Simulation summary

1. ordered InTe0.5Se0.5 [P4/mmm, No. 123], pressure: 6 GPa: DFT (LDA) volume 22.6 Å^3/atom
2. Fe2CoNi [P4/mmm, No. 123], pressure: 5 GPa: MEAM (force field) (remark: doubtful: it relaxed to a cell whose proportions differ from the given one's by over 8%) volume 11.3 Å^3/atom
3. Ga6AsSb5 [Cm]: DFT-PBEsol volume 27.5 Å^3/atom
4. ordered TiSi0.75Ge0.25 [P2/m, No. 10], pressure: 10 GPa: MACE-MPA-0 (machine-learned potential) volume 13.8 Å^3/atom
5. Fe2CoNi5 [Pmmm, No. 47], -0.8% (100) biaxial strain: MEAM (force field) volume 11.2 Å^3/atom
6. Ga2AlPAs2 [P3m1, No. 156]: GFN1-xTB (tight binding) volume 22.8 Å^3/atom
7. Ca2CuFeO4 [P4/mmm, No. 123]: rigid-ion Morse (force field) (remark: doubtful: it relaxed to a cell whose proportions differ from the given one's by over 8%) volume 11.2 Å^3/atom
8. sudburyite (PdSb) [P63/mmc, No. 194]: DFT-PBE volume 21.1 Å^3/atom [observed: volume = 20.10 Å³/atom (diffraction)]
9. ordered Si0.5Ge0.5 [Ama2, No. 40], -1% uniaxial deformation along [010]: GFN1-xTB (tight binding) volume 23.0 Å^3/atom
10. Ta2NbW2C5 [C2/m, No. 12], -0.75% uniaxial deformation along [001]: DFT-PBEsol volume 10.6 Å^3/atom
11. Gd2O3 [P-4m2, No. 115]: DFT (r2SCAN) volume 16.3 Å^3/atom [observed: Gd2O3 (Ia-3): volume = 15.70 Å³/atom (diffraction)]
12. AuSb2GaSe5 [P3m1, No. 156]: optB88-vdW volume 25.1 Å^3/atom